Computed values

Compound  Symmetry  Case  lab value  Theory  Remark  Result
cubic Li3Ge  Fm-3m, no. 225  -  -  RPBE  doubtful  density of states within about 0.2 eV of the Fermi level 0.344 states/eV per atom
rhombohedral CrNbCN  R3m, no. 160  +4.5% shear deformation between [11-20] and [1-100]  -  DFT (PBE)  -  mean distance to the nearest neighbour 2.081 Å; shortest distance from Cr to its first shell of neighbours 1.998 Å; longest distance from Cr to its first shell of neighbours 2.302 Å
cubic CsI  Pm-3m, no. 221  same cell size and shape as TlI  unstrained CsI (B2 (CsCl-type), Pm-3m): band gap 6.3 eV  DFT (PBE)  -  theoretical band gap 3.8 eV
rhombohedral NiTi3  R-3m, no. 166  same cell size and shape as NiAl3  -  DFT (PBEsol)  -  density of states within about 0.2 eV of the Fermi level 1.208 states/eV per atom; mean Fermi velocity 2.504 10⁵ m/s; Drude plasma energy (mean over directions) 4.159 eV; Drude plasma energy (in the basal plane) 4.697 eV; Drude plasma energy (along c) 2.784 eV; resistivity times mean free path, ρλ (mean over directions) 8.244 10⁻¹⁶ Ω m²
InGa2BN4  P3m1  -  -  PBE0@PBE  -  theoretical smallest direct gap 2.708 eV
tetragonal K3TaBi2O9  P4/mmm, no. 123  -  -  r2SCAN meta-GGA  -  theoretical band gap 0.0 eV
trigonal CaAl2Si2  P-3m1, no. 164  -  -  PET-OMat-S (machine-learned potential)  -  formation energy -0.3 eV per atom
hexagonal MoNb2CN2  P-6m2, no. 187  -  -  WC  -  density of states within about 0.2 eV of the Fermi level 0.311 states/eV per atom
polar orthorhombic ZrO2  -  (001) plane strained biaxially by +1%, remaining dimensions unchanged  unstrained ZrO2 (monoclinic, P21/c): highest zone-centre phonon 753 cm⁻¹ (powder, Raman spectroscopy)  rigid-ion Morse (force field)  without LO-TO splitting  highest zone-center phonon 867 cm⁻¹
rhombohedral ordered HgS0.5Se0.5  R-3m, no. 166  -  -  rVV10  -  density of states within about 0.2 eV of the Fermi level 0.540 states/eV per atom; mean Fermi velocity 4.852 10⁵ m/s; energy relative to the Amm2 structure -86.88 meV/atom
rhombohedral ZrTi2Nb2N5  R3m, no. 160  -3.6% [0001] uniaxial strain, lateral dimensions fixed  -  r2SCAN meta-GGA  doubtful: the k-mesh, or the interpolation on it, may be too coarse  density of states within about 0.2 eV of the Fermi level 0.406 states/eV per atom
monoclinic Ag2PbSnS4  C2/m, no. 12  -  -  rSCAN  -  density of states within about 0.2 eV of the Fermi level 0.198 states/eV per atom
rhombohedral TiZn  R-3m, no. 166  -  -  MACE-MPA-0 (machine-learned potential)  -  formation energy 0.0 eV per atom
cubic PtSi  Fm-3m, no. 225  under 12 GPa  -  DFT (PBE)  -  density of states within about 0.2 eV of the Fermi level 0.399 states/eV per atom; mean Fermi velocity 9.811 10⁵ m/s; enthalpy relative to the Pnma structure 387.6 meV/atom
NaZnF3  Pnma  -  -  r2SCAN meta-GGA  -  longest distance from Na to its first shell of neighbours 2.741 Å
BaMn2Sb2  I4/mmm  -1.2% uniaxial strain along [110]  -  DFT (PBEsol)  not the ground state  mean transverse strain 0.495 %
PtAu  P4/mmm  -  -  DFT (PBE)  doubtful  density of states within about 0.4 eV of the Fermi level 0.797 states/eV per atom
orthorhombic InSb  Pmmn, no. 59  uniaxial strain ∥ [010]: -3%  -  rSCAN  doubtful  mean Fermi velocity 11.50 10⁵ m/s
W2MoReS8  Imm2  -3.6% uniaxial strain along [100], other dimensions held  -  optB88-vdW  -  density of states within about 0.4 eV of the Fermi level 0.212 states/eV per atom; energy relative to the unstrained cell 14.28 meV/atom; uniaxial stress, positive in tension -7.625 GPa
sphalerite (ZnS)  -  -  formation enthalpy -202.9 kJ/mol (sphalerite, 298 K)  DFT-LDA  doubtful: it includes the strain energy of another functional's geometry  formation energy -0.9 eV per atom
tetragonal HfZrSi2O8  I-4m2, no. 119  (110) biaxial strain, ε = -1.5%  -  DFT (PBE)  -  electron effective mass 1.70 electron masses
tetragonal In3P2Sb  I-4m2, no. 119  -  -  DFT (PBEsol)  -  bulk modulus 57 GPa
perovskite Mn2SbFeO6  -  -  -  PBE+U  -  volume 11 Å³ per atom
tetragonal BaPbSn2O6  P4/mmm, no. 123  -  -  DFT (PBEsol)  doubtful  hole mass (harmonic mean over directions) 1.401 m_e
hexagonal YTeCl  P63mc, no. 186  -  -  PBE0@PBE  -  theoretical smallest direct gap 3.684 eV
WMo3Te8  Imm2  -  -  DFT (PBE)  doubtful  hole mass (harmonic mean over directions) 1.294 m_e
monoclinic Al4PN3  Cm, no. 8  -  -  optB88-vdW  -  formation energy -1.3 eV per atom
rhombohedral HgZnSTe  R3m, no. 160  -  -  DFT-LDA  -  formation energy -0.4 eV per atom
rhombohedral Ta2Zr2C3Si  R3m, no. 160  -  -  r2SCAN+rVV10  doubtful: it includes the strain energy of another functional's geometry  formation energy -0.8 eV per atom
orthorhombic CoPbH3  Cmcm, no. 63  -  -  rVV10  without LO-TO splitting  highest zone-center phonon 2397 cm⁻¹
orthorhombic NaCuH2S2  Pccm, no. 49  (010) biaxial strain, ε = +0.5%  -  PET-OMat-S+D3(BJ) (machine-learned potential)  doubtful: it relaxed to a cell whose proportions differ from the given one's by over 8%  energy relative to the unstrained cell 0.088 meV/atom; mean in-plane stress, positive in tension 0.178 GPa
orthorhombic GeS  Pnma  -  band gap 1.77 eV (298 K)  GW (G0W0 from PBE)  -  theoretical band gap 1.5 eV